Calculated properties

compound & symmetry & case & experiment & theory & volume [Å³/atom] \\
\hline
insoluble anhydrite (CaSO4) & - & - & volume = 12.73 Å³/atom (diffraction) & LDA & 12.2 \\
HfBaSi3O9 & P-6c2 & (0001) in-plane biaxial strain of +1.6% & unstrained HfBaSi3O9 (P-6c2): volume = 14.20 Å³/atom (diffraction) & PBEsol & 14.4 \\